With r²SCAN+rVV10, we obtain for InGaTe₅ (I4̄) a volume of 33 Å³/atom.
Calculations on Mg₂Rh₄TlPb (P4/mmm) with r²SCAN yield a volume of 16 Å³/atom.
Calculations on Lu₄Se₃S (Pm3̄m) with r²SCAN yield a volume of 21 Å³/atom.
With r²SCAN, we obtain for Ag₄SiO₄ (P4₂/n) a volume of 15 Å³/atom. Measurements on it find a volume of 14.75 Å³/atom (diffraction).
With r²SCAN+rVV10, we obtain for RhBr3 (C2/m) a volume of 26 Å³/atom.
With GGA-PBEsol, we obtain for LaY₂Co₂ (R3̄m) a volume of 24 Å³/atom.
Calculations on Sr₃Sn₂O₃Te₃ (R3m) with r²SCAN yield a volume of 26 Å³/atom.
Calculations on Al4SiC4 (P63mc) with r²SCAN yield a volume of 11 Å³/atom. Experimentally, it has a volume of 11.20 Å³/atom (298 K, diffraction).
Calculations on EuHfZr₂N₄ (R3m) with r²SCAN yield a volume of 13 Å³/atom.
Calculations on SrS₃O₁₀ (P1) with r²SCAN+rVV10 yield a volume of 15 Å³/atom.
Calculations on β-brass (CuZn) (Pm-3m) with r²SCAN yield a volume of 12 Å³/atom. Experimentally, it has a volume of 12.77 Å³/atom (diffraction).
With r²SCAN, we obtain for KNi₃Sn₅ (P6/mmm) a volume of 24 Å³/atom.
With r²SCAN, we obtain for Ti₃HgN (Pm3̄m) a volume of 14 Å³/atom.
Calculations on 1T-SnSe2 (P-3m1) with HSE06+D3 yield a volume of 25 Å³/atom. In the lab, SnSe2 (P-3m1) shows a volume of 25.64 Å³/atom (diffraction).
Calculations on NiPdSb₂ (P3̄m1) with GGA-PBEsol yield a volume of 18 Å³/atom.
With r²SCAN+rVV10, we obtain for W2SBr2 (Cmcm) a volume of 23 Å³/atom.
Calculations on ScTi₂N₃ (P6₃/mmc) with r²SCAN yield a volume of 10 Å³/atom.
Calculations on Ta₂NSe₂ (P3̄m1) with optB86b-vdW yield a volume of 17 Å³/atom.
Calculations on RbCu₃Br₂Cl₂ (C2) with r²SCAN yield a volume of 26 Å³/atom.
With r²SCAN, we obtain for Cs2AgPdCl5 (P4/mmm) a volume of 30 Å³/atom.
With r²SCAN+rVV10, we obtain for ReSeS (F4̄3m) (no spin) a volume of 19 Å³/atom.
Calculations on CuAlS2 (P-3m1) with r²SCAN+rVV10 yield a volume of 19 Å³/atom. Experimentally, CuAlS2 (I-42d) has a volume of 18.57 Å³/atom (diffraction).
With r²SCAN+rVV10, we obtain for Hg(NH₂)Cl (Pmma) a volume of 15 Å³/atom.
Calculations on β-AgBiSe₂ with r²SCAN yield a volume of 25 Å³/atom. In experiments on it, the volume is 24.77 Å³/atom (diffraction).